Simulation summary

Calculations on Y31NbAg32 (space group Im-3m, No. 229) with r2SCAN yield a V/N of 23.6 Å³/atom.
With r2SCAN, we obtain for LaCu4Si2 (space group Cmmm, No. 65) a V/N of 15.5 Å³/atom.
With r2SCANh, we obtain for CaS (space group F-43m) a V/N of 31.0 Å³/atom. As measured, CaS (Fm-3m) has a volume of 23.03 Å³/atom (diffraction).
Calculations on Ag2CdGeSe2S2 (space group C2) with r2SCAN+rVV10 yield a V/N of 24.2 Å³/atom.
Calculations on MgHg4Te5 (space group I-4m2, No. 119) with HSE06+D3 yield a V/N of 33.2 Å³/atom.
With r2SCAN, we obtain for VMoO2 (space group R-3m) a V/N of 9.9 Å³/atom.
With r2SCAN, we obtain for Ti3Si (space group P63/mmc, No. 194) a V/N of 15.4 Å³/atom.
Calculations on cubic double perovskite NaBa2OsO6 with r2SCAN yield a V/N of 14.2 Å³/atom. In the lab, it shows a volume of 14.23 Å³/atom (diffraction).
With r2SCAN, we obtain for ScFe6Al6 (space group Immm, No. 71) a V/N of 13.7 Å³/atom.
Calculations on V9Mo (space group Cmmm, No. 65) with r2SCAN yield a V/N of 13.5 Å³/atom.
Calculations on Cu8AlSi2 (space group Immm) with r2SCAN yield a V/N of 12.3 Å³/atom.
With r2SCAN, we obtain for Sr3GeO5 (space group I4cm, No. 108) a V/N of 14.8 Å³/atom.
With r2SCAN, we obtain for WSn (space group P213, No. 198) a V/N of 18.5 Å³/atom.
With r2SCAN, we obtain for FeNi4Pt4 (space group I4/mmm, No. 139) a V/N of 13.0 Å³/atom.
With r2SCAN+rVV10, we obtain for Ga4BiAs3 (space group P-43m, No. 215) a V/N of 24.6 Å³/atom.
With r2SCAN, we obtain for Ti5Sb3 (space group P63/mcm, No. 193) a V/N of 19.0 Å³/atom. In experiments on Ti5Sb3 (Pnma), the volume is 19.00 Å³/atom (diffraction).
With r2SCAN, we obtain for AgCdInS3 (space group P21, No. 4) a V/N of 24.9 Å³/atom.
With r2SCAN, we obtain for ScMnGe (space group Pnma, No. 62) a V/N of 17.4 Å³/atom.
With HSE06, we obtain for ZnTa2O6 (space group Pbcn, No. 60) a V/N of 11.4 Å³/atom. Experiment gives it a volume of 11.32 Å³/atom (diffraction).
Calculations on W2B (space group I4/mcm) with r2SCAN yield a V/N of 12.2 Å³/atom. When W2B (I4/mcm) is measured, the volume is 12.26 Å³/atom (diffraction).
With r2SCAN, we obtain for D022 TaAl3 a V/N of 15.6 Å³/atom. In the lab, it shows a volume of 15.75 Å³/atom (293 K, diffraction).
Calculations on SbAs (space group R3m, No. 160) with rev-vdW-DF2 yield a V/N of 26.3 Å³/atom. As measured, SbAs (R-3m) has a volume of 25.35 Å³/atom (diffraction).
With r2SCAN+U, we obtain for Cs3Cu4Hg(SO4)8 (space group P1, No. 1) a V/N of 14.7 Å³/atom.
With r2SCAN, we obtain for Lu3Ir3Ga8 (space group Immm, No. 71) a V/N of 17.4 Å³/atom.